First-principles data

rhombohedral HgCdO2 (R-3m) by SevenNet-l3i5 (machine-learned potential) => formation energy per atom -0.69 eV per atom
rhombohedral Pd2AgCo3Sb6 (R-3) by LDA => calculated VBM–CBM gap 0.00 eV
kotulskite (PdTe) (P6_3/mmc), (10-10) slab, 7.2 Å film by r2SCAN => E_vac − EF 4.87 eV
orthorhombic HgBa2P2 (Cmc2_1) by MACE-MPA-0 (machine-learned potential) => shear modulus (VRH average) 19.00 GPa, aggregate Young's modulus Y (VRH) 49.04 GPa, max. Γ phonon freq. (computed cell) 224.7 cm⁻¹, Poisson's ratio from the Hill-averaged bulk and shear moduli 0.290, polycrystalline longitudinal elastic wave velocity vl 3.354 km s⁻¹, transverse wave speed cT in a polycrystalline solid 1.823 km s⁻¹
trigonal TiHf4S4Se6 (P3m1), neutral hafnium monovacancy (V_Hf) (site 4 of 4), 45-atom cell, from the pure elements by rVV10 => defect formation energy 6.80 eV
orthorhombic YBaNO(100) slab (Pca2_1), 10.7 Å film by r2SCAN => ionization potential (IP) 2.69 eV
tetragonal RuSrSb2(100) slab (P4/nmm), 6.5 Å film by v2-sregTM (remark: doubtful) => D(E) averaged from about 0.2 eV below to about 0.2 eV above EF 0.642 states/eV per atom
MgIn2Bi (P4/mmm), Cd substituting for In, 1 in 16 by HSE06 (remark: doubtful) => D(E) averaged from about 0.4 eV below to about 0.4 eV above EF 0.383 states/eV per atom
monoclinic GeSb2SeTe3 (Pm) by r2SCAN+rVV10 => lattice parameter along the a axis 7.222 Å, b 4.189 Å, unit cell dimension c 14.06 Å
tetragonal Cu9PdRh2 (P4/mmm), substitutional nickel on the copper site (Ni_Cu) (site 3 of 4), 1 in 36 by r2SCAN => lattice parameter along the a axis 3.648 Å, unit cell dimension c 11.00 Å, average bond length at the dopant site (12 nearest neighbors) 2.568 Å, relative change in volume per atom -0.181 %
trigonal SnPbK2As2(11-20) slab (P3m1), 4.2 Å film by HSE06 => average nearest-neighbor distance 2.818 Å, extent of the slab's atomic coordinates along the surface normal 3.319 Å, shortest interatomic contact 2.558 Å
orthorhombic CoMoNbTi(010) slab (Imm2), 6.4 Å film by HSE06 => E_vac − EF 4.36 eV
Ti2CoPd (P4/mmm), (110) surface, 4.0 Å film by r2SCAN+rVV10 (remark: doubtful) => specific surface energy 2.12 J/m2
monoclinic Mo2ZrO8 (C2/m) by OFR2 (remark: doubtful: it relaxed to a cell whose proportions differ from the given one's by over 8%) => mean atomic volume 14.7 A^3/atom; vs experiment: Mo2ZrO8 (C2/c): volume = 13.00 Å³/atom (diffraction)
La2Rh3ZnP4 (P-4m2), neutral Rh vacancy (5-fold site), 30-atom cell, from the pure elements by PET-OMat-S (machine-learned potential) => defect formation energy 2.03 eV
SrScP (P4/nmm), (100) surface, 22.9 Å film by PBEsol => E_vac − EF 3.15 eV
orthorhombic SnAlCuAg2 (Fmm2) by rVV10 => calculated VBM–CBM gap 0.00 eV
cubic Zr3MgN (Pm-3m), neutral antisite magnesium on the zirconium sublattice (Mg_Zr), 35-atom cell by r2SCAN => D(E) averaged from about 0.4 eV below to about 0.4 eV above EF 0.517 states/eV per atom
rhombohedral CuAu3Mg4 (R-3m) by BEEF-vdW (remark: doubtful: it includes the strain energy of another functional's geometry) => formation energy per atom -0.45 eV per atom
triclinic Co2La2B3C (P1) by MACE-MPA-0 (machine-learned potential) => shear modulus (VRH average) 55.64 GPa, aggregate Young's modulus Y (VRH) 147.0 GPa, max. Γ phonon freq. (computed cell) 1078 cm⁻¹, energy relative to the composition-weighted average of LaCoC2 and LaCoB2 in their Cc forms -19.58 meV/atom, Poisson's ratio from the Hill-averaged bulk and shear moduli 0.321, polycrystalline longitudinal elastic wave velocity vl 5.756 km s⁻¹
rhombohedral Sn2CdZnO6 (R3) by mTASK => conduction-band effective mass 0.23 m0
tetragonal SnMg7 (I4/mmm), substitutional indium on the tin site (In_Sn), 1 in 9 by HSE06 => D(E) averaged from about 0.4 eV below to about 0.4 eV above EF 0.345 states/eV per atom
monoclinic BiTl2ScSe4 (P2/m), neutral bismuth monovacancy (V_Bi), 32-atom cell by HSE06 => calculated largest Eg near the Fermi energy 0.623 eV, calculated gap between the highest occupied and lowest unoccupied levels 0.000 eV
Zr3TiSeTe7 (P3m1) by HISS => D(E) averaged from about 0.4 eV below to about 0.4 eV above EF 0.184 states/eV per atom